Simulation summary

Ag$_2$MgSiO$_4$ in No. 82 was studied in r²SCAN, where its computed band gap equals 1.15 eV. Mg2HgZnSe3S in Cm (at 4.5 GPa) was studied in GGA-PBEsol, where its computed band gap equals 1.41 eV. manganese tetraboride (MnB$_4$) in No. 71 (-2.4% biaxial strain in the (100) plane) was studied in v2-sregTM, where its computed band gap equals 0.00 eV. Measurements on RuAl2 (Fddd) find a band gap of 0.3 eV (polycrystal, 95% dense, Arrhenius fit of resistivity above 500 K). Within r²SCAN+SOC, TiSi2-type RuAl$_2$ is found to have a computed band gap of 0.16 eV. In experiments on Y2O3 (Ia-3), the band gap is 5.7 eV. Within sX-LDA, A-type yttrium oxide in No. 164 is found to have a computed band gap of 5.61 eV. Within HSE, LuMg$_2$La in No. 225 is found to have a computed band gap of 0.00 eV. La2AlO2 in I4/mmm (on the lattice of La2InO2) was studied in GGA-PBEsol, where its computed band gap equals 0.00 eV. InTlF6 in R-3 was studied in WC, where its computed band gap equals 2.73 eV.